Calculated properties

## In6AlAs2Bi5 (space group #8)
SevenNet-0 (machine-learned potential) results
frequency of the lowest Γ-point optical mode (negative values denote imaginary frequencies): 26.25 1/cm

## UCoP2 (space group P4/nmm), +1% uniaxial strain along [001]
LDA results
remark: doubtful
strain energy E_s: 0.884 meV/atom
uniaxial stress (tension positive): 0.512 GPa

## LaY4In5 (space group P4/mmm)
GGA-PBEsol results
DOS within ~0.2 eV of E_F: 0.514 states/eV per atom

## Ag4Cu4Rh (space group #139)
GGA-PBEsol results
DOS within ~0.2 eV of E_F: 0.391 states/eV per atom

## Cr8CoFe3O16 (space group #115)
r²SCAN results
net magnetic moment μ: 0.32 μB per atom

## L12 Al3Pu, (001)-plane biaxial strain: +4.5%
mBEEF results
net magnetic moment μ: 0.00 μB per atom

## Pb2Hf2ZrO8 (space group C2/m)
GGA-PBEsol results
photon energy at which the absorption coefficient reaches 10 μm⁻¹: 3.865 eV
reflectance R at λ = 589 nm: 16.73 %
real refractive index (589 nm): 2.384
imaginary refractive index (589 nm): 0.000
real refractive index (193 nm): 2.141
imaginary refractive index (193 nm): 1.645

## NbScN2 (space group #164)
PET-OMAD-S (machine-learned potential) results
cell volume per atom: 10.7 A^3/atom

## Fe6O (space group #162)
r2SCAN-L results
DOS within ~0.2 eV of E_F: 0.759 states/eV per atom
spin polarization ratio near the Fermi energy: -75.79 %
largest single-site spin moment (m_max): 2.785 μB

## Mo4AlSn (space group I422)
LDA results
DOS within ~0.2 eV of E_F: 0.907 states/eV per atom

## BaTi2O5 (space group Pnma), -0.75% biaxial strain in the (100) plane
GW (G0W0@r2SCAN) results
calculated electronic band gap: 4.86 eV
experiment: BaTi2O5 (C2): optical gap 3.4 eV (roughly, at an unstated temperature, from the optical absorption edge, on a single crystal)

## SnMg2Ge2O8 (space group #12)
OFR2 results
orientationally averaged effective hole mass (harmonic average): 2.866 m₀

## IrMg3O6 (space group #148), (0001)-plane biaxial strain: -1%
MACE-MPA-0 (machine-learned potential) results
strain energy E_s: 1.399 meV/atom
average in-plane normal stress (+ tensile, − compressive): -2.009 GPa

## Sc2Ti2BiSb (space group I4mm)
r²SCAN results
cell volume per atom: 21.5 A^3/atom

## Mg2CdZnS4 (space group P3m1), P3m1 order with 30% unlike pairs
GGA-PBEsol results
relative energy vs. the P3m1 ordering with 20% heteroatomic pairs: 1.108 meV/atom

## MnP-type IrSi
MN15-L results
DOS within ~0.4 eV of E_F: 0.403 states/eV per atom